Zn$_5$HgSe$_6$ (Pm) by HSE06@PBE -> calculated band gap 1.60 eV
WMo3Se8 (P-6m2), -0.5% uniaxial strain along [1-100] by rev-vdW-DF2 -> energy relative to the unstrained cell 0.276 meV/atom, uniaxial stress, positive in tension -0.849 GPa
Sc$_2$AlN$_3$ (I4/mmm) by PET-MAD-S 1.6 (machine-learned potential) -> volume 10.4 Å³/atom
CrAsS4, sheet by r²SCAN (remark: not the ground state) -> electron affinity 5.50 eV
Na2Li6MnO6 (P63cm) by r²SCAN -> largest spin moment on one atom 2.660 μB
NiCoGe$_2$Si$_2$ (R-3m) by DFT-LDA -> density of states within about 0.2 eV of the Fermi level 0.202 states/eV per atom
Li2TaSbO6 (R-3) by GGA-PBE -> volume 10.8 Å³/atom
cubic BP by SevenNet-l3i5 (machine-learned potential) (remark: doubtful: it includes the strain energy of another functional's geometry) -> energy relative to the P63/mmc structure -366.4 meV/atom
NbTaLi$_2$O$_6$ (R3), under uniaxial strain of +4.5% in the [1-100] direction by GGA-PBE -> mean electron mass 0.84 m_e
Sr$_2$OI$_2$ (Cmmm) by HSE06@PBE -> calculated band gap 3.37 eV
WN (I4/mmm), +2.4% biaxial strain in the (001) plane, other dimensions held by GGA-PBE -> density of states within about 0.2 eV of the Fermi level 0.548 states/eV per atom, mean in-plane stress, positive in tension 15.94 GPa
B1 CaTe by revPBE -> volume 33.7 Å³/atom; vs measured: volume 31.93 Å³/atom (diffraction)
Ta$_2$O$_5$ (P2$_1$/m), lattice parameters set to V$_2$O$_5$ values by PBE+D3(BJ) -> lowest optical phonon at the zone centre (negative if imaginary) 53.18 cm⁻¹
layered alpha-AlLiO$_2$, -2.4% (0001) biaxial strain by rigid-ion Morse (force field) -> energy relative to the unstrained cell 15.91 meV/atom, mean in-plane stress, positive in tension -13.93 GPa
PtHfSSe$_3$ (P3m1) by r2SCAN+D3(BJ) -> density 7.793 g/cm³, mean distance to the nearest neighbour 2.543 Å, lattice constant a 3.690 Å, lattice constant c 11.61 Å, mean distance from the Hf site to its 6 nearest neighbours 2.601 Å
Pb$_4$CdSe$_5$ (I-4m2) by PET-MAD-S 1.6 (machine-learned potential) (remark: without LO-TO splitting) -> top optical phonon 178 cm-1
Cr3MnS4 (P2/m) by GGA-PBEsol (remark: not the ground state; doubtful) -> lattice constant a 5.527 Å
W$_2$Se$_3$S, freestanding sheet, +2% in-plane biaxial strain by GGA-PBE -> lowest optical phonon at the zone centre (negative if imaginary) 93.18 cm⁻¹
PtHfS$_4$ (P2/m) by r2SCAN+rVV10 -> energy of formation -1.11 eV/atom
β-tridymite SiO2 (P63/mmc), +2.4% biaxial strain in the (0001) plane by Vashishta (force field) -> volume 17.8 Å³/atom; vs measured: unstrained SiO2 (P63/mmc): volume 15.23 Å³/atom (diffraction)
NbZrSrBaO$_6$ (F-43m), +1.6% (110) biaxial strain by RPBE -> density of states within about 0.2 eV of the Fermi level 0.212 states/eV per atom
Sn$_3$CuAu$_2$ (P-3m1) by GGA-PBEsol -> lattice constant a 4.268 Å, lattice constant c 16.04 Å, density 10.68 g/cm³, mean distance to the nearest neighbour 2.702 Å, shortest distance from Au to its first shell of neighbours 2.591 Å, longest distance from Au to its first shell of neighbours 2.843 Å
Cd$_2$SSe (P4/nmm), under an applied pressure of 1.5 GPa by optB88-vdW -> calculated band gap 0.00 eV
CsCl-type CsF (Pm-3m) by GGA-PBEsol -> static permittivity 19.1; vs measured: CsF (NaCl structure, Fm-3m): static permittivity 8.08 (300 K, 500 Hz to 20 MHz)
FeCsTe$_2$ (C2/c) by PET-OMat-S (machine-learned potential) -> bulk modulus 10 GPa
PtNi3GeSi3 (Pm) by GGA-PBE -> density of states within about 0.2 eV of the Fermi level 0.283 states/eV per atom
GeSi4 (Cm), -1% biaxial strain in the (100) plane by PBE0@PBE -> calculated smallest direct gap 2.123 eV
Ba$_2$OSe (P3m1) by PBE+D3(BJ) -> volume 35.3 Å³/atom
Cr$_2$Ta$_4$N$_3$ (C2/m) by MACE-MPA-0 (machine-learned potential) -> lowest optical phonon at the zone centre (negative if imaginary) 81.27 cm⁻¹
B$_2$S$_2$Te (I4$_1$md), under an applied pressure of 4.5 GPa by GGA-PBE -> hole mass (harmonic mean over directions) 0.430 m_e
B2 AlCo (Pm-3m) by r²SCAN -> density 6.346 g/cm³, mean distance to the nearest neighbour 2.444 Å, lattice constant a 2.822 Å, mean distance from the Co site to its 8 nearest neighbours 2.444 Å; vs measured: density 6.14 g/cm³ (B2, from lattice parameters), a = 2.86 Å
PbZnS2 (P-4m2) by PET-OMat-S (machine-learned potential) -> lowest optical phonon at the zone centre (negative if imaginary) 57.44 cm⁻¹